| Formula | Space group | Theory | Volume [Å³/atom] | experiment |
|---|---|---|---|---|
| Zn3HfPN5 | Cmc21, #36 | r2SCAN+rVV10 | 11.0 | - |
| MnO2 | P-31m | r2SCAN+U | 9.0 | MnO2 (P42/mnm): volume 9.25 Å³/atom (diffraction) |
| Cu2O(SeO4) | C2/c, #15 | r2SCAN+U+rVV10 | 11.4 | - |
| HgGeTe2 | R-3m, #166 | r2SCAN+rVV10 | 26.7 | - |
| Mg3TiSe5 | P-3m1, #164 | r2SCAN+rVV10 | 21.0 | - |
| KBiTc2O6 | R3, #146 | DFT-r2SCAN | 12.6 | - |
| Si2Se3 | P-1, #2 | r2SCAN+rVV10 | 26.7 | - |
| LaYCo2C2 | P42/mcm, #132 | DFT-r2SCAN | 16.4 | - |